Computed values

1. Ba2LaTaO6 (R-3), (10-10) biaxial strain, ε = +2.4%: DFT (r2SCAN) (remark: without LO-TO splitting) highest-frequency Γ mode without LO–TO splitting 766 cm⁻¹
2. K2ZnO2 (I4/mmm): DFT (PBEsol) (remark: without LO-TO splitting) highest-frequency Γ mode without LO–TO splitting 756 cm⁻¹
3. MgHgBeS3 (Imm2), (001) biaxial strain, ε = -1.5%: hybrid DFT (HSE06) (remark: without LO-TO splitting) highest-frequency Γ mode without LO–TO splitting 552 cm⁻¹
4. AlN (R3m), -1.6% uniaxial strain along [0001]: DFT (r2SCAN) (remark: without LO-TO splitting) highest-frequency Γ mode without LO–TO splitting 891 cm⁻¹ [expt.: AlN (F-43m): highest zone-centre phonon 646 cm⁻¹ (film, infrared spectroscopic ellipsometry)]
5. Y3Fe2Zn (P4/mmm): DFT (PBEsol) (remark: without LO-TO splitting) highest-frequency Γ mode without LO–TO splitting 181 cm⁻¹
6. Mg3Sc2Ru (P4/mmm): DFT (PBEsol) (remark: without LO-TO splitting) highest-frequency Γ mode without LO–TO splitting 292 cm⁻¹
7. BN (F-43m): DFT (PBEsol) (remark: without LO-TO splitting) highest-frequency Γ mode without LO–TO splitting 1047 cm⁻¹ [expt.: highest zone-centre phonon 1056 cm⁻¹ (zinc blende (cubic), Raman scattering)]
8. Pd2In3 (P-3m1), (0001) biaxial strain, ε = -1.6%: hybrid DFT (HSE06) (remark: doubtful: the k-mesh, or the interpolation on it, may be too coarse; without LO-TO splitting) highest-frequency Γ mode without LO–TO splitting 178 cm⁻¹
9. Na2PbCdCl6 (R3), +0.5% uniaxial strain along [1-100]: DFT (PBEsol) (remark: without LO-TO splitting) highest-frequency Γ mode without LO–TO splitting 245 cm⁻¹
10. SrRu2GeAs (I4mm): HISS (remark: without LO-TO splitting) highest-frequency Γ mode without LO–TO splitting 296 cm⁻¹
11. TiCu2Al (P63/mmc): DFT (PBEsol) (remark: without LO-TO splitting) highest-frequency Γ mode without LO–TO splitting 358 cm⁻¹
12. Hf3C2N (P-3m1): DFT (r2SCAN) (remark: without LO-TO splitting) highest-frequency Γ mode without LO–TO splitting 660 cm⁻¹
13. Ta2Ni4Al3Ga3 (I4/mmm): DFT (r2SCAN) (remark: without LO-TO splitting) highest-frequency Γ mode without LO–TO splitting 336 cm⁻¹
14. AuCu2VSe4 (P-42m): hybrid DFT (HSE06) (remark: without LO-TO splitting) highest-frequency Γ mode without LO–TO splitting 342 cm⁻¹
15. AlCl3 (R-3): optB88-vdW (remark: without LO-TO splitting) highest-frequency Γ mode without LO–TO splitting 433 cm⁻¹
16. AuSn2 (Pnnm), +4.5% biaxial strain in (010), no Poisson relaxation: DFT (r2SCAN) (remark: without LO-TO splitting) highest-frequency Γ mode without LO–TO splitting 132 cm⁻¹